First-principles data

MgZnGe3O8 in Cm, Sb dopant on a Ge site (site 1 of 2), 8.33% Sb substitution by r2SCAN → calculated width of the largest electronic gap close to EF 2.989 eV, calculated gap between the highest occupied and lowest unoccupied levels 0.000 eV
KNaTl2Br4 in P2/m by HSE06 → calculated width of the largest electronic gap close to EF 3.868 eV, calculated gap between the highest occupied and lowest unoccupied levels 3.868 eV
Tl2CuAsO4 in P21, neutral Tl vacancy (4-fold site), 32 atoms per supercell by HSE06 → calculated width of the largest electronic gap close to EF 2.313 eV, calculated gap between the highest occupied and lowest unoccupied levels 0.398 eV, total magnetization of the cell 1 μ_B, largest atomic spin magnetic moment 0.399 μ_B
In2Al2NP3 in Pmm2 by HSE03 → calculated width of the largest electronic gap close to EF 0.663 eV, calculated gap between the highest occupied and lowest unoccupied levels 0.663 eV
thoreaulite (Ta2SnO6), vanadium dopant on a Ta site, 1-in-8 replacement by HSE06 → calculated width of the largest electronic gap close to EF 2.066 eV, calculated gap between the highest occupied and lowest unoccupied levels 2.066 eV
coesite (silica), Be dopant on a Si site (site 2 of 2), 1-in-8 replacement by B3PW91 → calculated width of the largest electronic gap close to EF 5.285 eV, calculated gap between the highest occupied and lowest unoccupied levels 2.427 eV, total magnetization of the cell 2 μ_B, largest atomic spin magnetic moment 0.455 μ_B; vs experiment: undoped SiO2 (α-quartz, P3121): band gap = 8.9 eV
MgGeAs2 in I-42d, V substituting for Ge, 1 in 8 by PBEsol (remark: doubtful) → calculated width of the largest electronic gap close to EF 0.264 eV
SrTa2O6 in P4/mmm by DSH → calculated width of the largest electronic gap close to EF 4.699 eV, calculated gap between the highest occupied and lowest unoccupied levels 4.699 eV; vs experiment: SrTa2O6 (Pnma): band gap = 4.4 eV (powder, diffuse-reflection absorption spectroscopy)
HfO2 in P42/nmc, V substituting for Hf, 6.25% V by B1WC → calculated width of the largest electronic gap close to EF 2.406 eV, calculated gap between the highest occupied and lowest unoccupied levels 2.406 eV, total magnetization of the cell 1 μ_B, largest atomic spin magnetic moment 0.940 μ_B; vs experiment: undoped HfO2 (amorphous): band gap = 5.7 eV (electron energy loss spectroscopy)
Ca2H3Br in P-3m1, neutral Ca interstitial, 54-atom cell by PBEsol → calculated width of the largest electronic gap close to EF 1.269 eV, calculated gap between the highest occupied and lowest unoccupied levels 0.269 eV
Li2ZnGeS4 in Pc, Al dopant on a Ge site, 1-in-8 replacement by HSE06 → calculated width of the largest electronic gap close to EF 3.766 eV, calculated gap between the highest occupied and lowest unoccupied levels 0.000 eV; vs experiment: undoped Li2ZnGeS4 (β, monoclinic, Pc): band gap = 3.49 eV
ordered CdSe0.5Te0.5 in Pmm2, neutral Cd vacancy (site 3 of 6), 24 atoms per supercell by RS-DDH (remark: doubtful: the cell, or its vacuum, may be too small for this result) → calculated width of the largest electronic gap close to EF 1.611 eV, calculated gap between the highest occupied and lowest unoccupied levels 1.611 eV
cubic tin dioxide in Pa-3, Si dopant on an O site, 6.25% Si substitution by HSE12s → calculated width of the largest electronic gap close to EF 1.591 eV, calculated gap between the highest occupied and lowest unoccupied levels 1.262 eV; vs experiment: undoped SnO2 (rutile, P42/mnm): band gap = 3.7 eV
Al2NP in Pmn21 by DSH → calculated width of the largest electronic gap close to EF 1.122 eV, calculated gap between the highest occupied and lowest unoccupied levels 1.122 eV
In2Ga2Al3As7 in Cm, Mg substituting for Al (site 3 of 3), 1 in 9 by TM → calculated width of the largest electronic gap close to EF 0.496 eV, calculated gap between the highest occupied and lowest unoccupied levels 0.000 eV
ferroelectric RDP (rubidium dihydrogen phosphate), neutral Rb vacancy, 32 atoms per supercell by HSE06 → calculated width of the largest electronic gap close to EF 6.121 eV, calculated gap between the highest occupied and lowest unoccupied levels 0.178 eV, total magnetization of the cell 1 μ_B, largest atomic spin magnetic moment 0.245 μ_B
ordered Si0.5Ge0.5 in P-4m2, neutral Si vacancy (site 1 of 2), 64 atoms per supercell by HSE06 → calculated width of the largest electronic gap close to EF 0.264 eV; vs experiment: Si0.5Ge0.5 (alloy, amorphous): optical gap = 1.43 eV (film, hydrogenated a-Si,Ge:H, about 50 at.% Ge, magnetron sputtered, Tauc plot)
Y2VO5 in C2/c, S dopant on an O site (site 2 of 5), 1-in-20 replacement by SCAN+rVV10 (remark: doubtful) → calculated width of the largest electronic gap close to EF 1.991 eV
MgZn4S3Te2 in Cm by PBE0 → calculated width of the largest electronic gap close to EF 1.957 eV, calculated gap between the highest occupied and lowest unoccupied levels 1.957 eV
BeHgS2 in I-42d, Zn dopant on a Be site, 1-in-8 replacement by DD-r2SCANH → calculated width of the largest electronic gap close to EF 2.559 eV, calculated gap between the highest occupied and lowest unoccupied levels 2.559 eV
Ba2CuBiO6 in I4/mmm, Au dopant on a Cu site, 1-in-4 replacement by HSE06 → calculated width of the largest electronic gap close to EF 0.204 eV, calculated gap between the highest occupied and lowest unoccupied levels 0.131 eV
KAgC2 in P4/mmm by HSE06 → calculated width of the largest electronic gap close to EF 3.319 eV, calculated gap between the highest occupied and lowest unoccupied levels 3.319 eV
Cd3Hg3S4Se2 in P3m1, neutral Cd vacancy (next to 3 S and 1 Se), 36 atoms per supercell by r2SCANh (remark: doubtful: a hybrid seldom loses a moment, so this one has probably kept a false state from its start) → calculated width of the largest electronic gap close to EF 0.426 eV, calculated gap between the highest occupied and lowest unoccupied levels 0.000 eV, total magnetization of the cell 0.000 μ_B, largest atomic spin magnetic moment 0.108 μ_B
Sc3GaN4 in C2/m, neutral N vacancy (next to 1 Ga and 5 Sc), 32-atom cell by HSE06 → calculated width of the largest electronic gap close to EF 1.157 eV, calculated gap between the highest occupied and lowest unoccupied levels 0.000 eV
Cr2TiO4 in C2/c by HSE06 → calculated width of the largest electronic gap close to EF 2.950 eV, calculated gap between the highest occupied and lowest unoccupied levels 2.950 eV, largest atomic spin magnetic moment 3.169 μ_B
rhombohedral molybdenum disulphide by HSE06+D3(BJ) → calculated width of the largest electronic gap close to EF 1.397 eV, calculated gap between the highest occupied and lowest unoccupied levels 1.397 eV
WMoS3Se, Sb dopant on a Se site in a sheet, 1-in-6 replacement by GFN1-xTB (tight binding) → calculated width of the largest electronic gap close to EF 1.174 eV, calculated gap between the highest occupied and lowest unoccupied levels 0.000 eV
Hf4ZrS2Se8 in P3m1 by HSE06+D3(BJ) → calculated width of the largest electronic gap close to EF 0.782 eV, calculated gap between the highest occupied and lowest unoccupied levels 0.782 eV
Sr4GeS5 in I4, neutral antisite S on the Ge sublattice, 40 atoms per supercell by mBEEF → calculated width of the largest electronic gap close to EF 1.928 eV, calculated gap between the highest occupied and lowest unoccupied levels 1.928 eV
Li4OsH6 in R-3c, neutral Os vacancy, 44 atoms per supercell by MGGAC → calculated width of the largest electronic gap close to EF 3.242 eV, calculated gap between the highest occupied and lowest unoccupied levels 0.000 eV
barium bismuth oxyborate in C2/m, neutral O self-interstitial, 42 atoms per supercell by HSE06 → calculated width of the largest electronic gap close to EF 4.100 eV, calculated gap between the highest occupied and lowest unoccupied levels 4.100 eV
Cd3ZnS3Se in Amm2 by PBE0 → calculated width of the largest electronic gap close to EF 2.454 eV, calculated gap between the highest occupied and lowest unoccupied levels 2.454 eV